Computed values

rocksalt AgCl [Fm-3m] was studied in DFT-PBE, where its V/N equals 22 Å3/atom. In the lab, AgCl (Fm-3m) shows a volume of 21.33 Å³/atom (diffraction).

VWSi<sub>4</sub> [Cmmm] (-0.5% uniaxial strain parallel to [100]) was studied in DFT (r2SCAN), where its first-shell V bond distance (max.) equals 2.588 Å and its average transverse strain equals 0.059 %.

Within DFT-PBEsol, BaPbSn<sub>2</sub>O<sub>6</sub> [P4/mmm] is found to have a K<sub>0</sub> of 157 GPa.

Within vdW-DF-cx, ordered W<sub>0.5</sub>Mo<sub>0.5</sub> [Cmmm] (biaxial ε<sub>∥</sub> = +2%, (100) plane) is found to have a DOS(E<sub>F</sub>) of 0.527 states/eV per atom and an average v<sub>F</sub> of 7.807 10⁵ m/s.

Within DFT-PBE, SnSi<sub>5</sub>C<sub>6</sub> [P3m1] is found to have a calculated min. direct gap of 2.546 eV.

Ga4Al4N7As [Pm] was studied in PET-OMat-S (machine-learned potential), where its formation enthalpy equals -0.7 eV per atom.

KLaHf<sub>2</sub>Se<sub>6</sub> [P4/mmm] (constrained to the KLaRu<sub>2</sub>Se<sub>6</sub> lattice) was studied in WC (remark: doubtful), where its average DOS within approximately ±0.2 eV of the Fermi level equals 0.059 states/eV per atom.

Mg<sub>3</sub>Si<sub>2</sub>GeAs<sub>6</sub> [P31m] was studied in MACE-MPA-0 (machine-learned potential), where its formation enthalpy equals -0.2 eV per atom.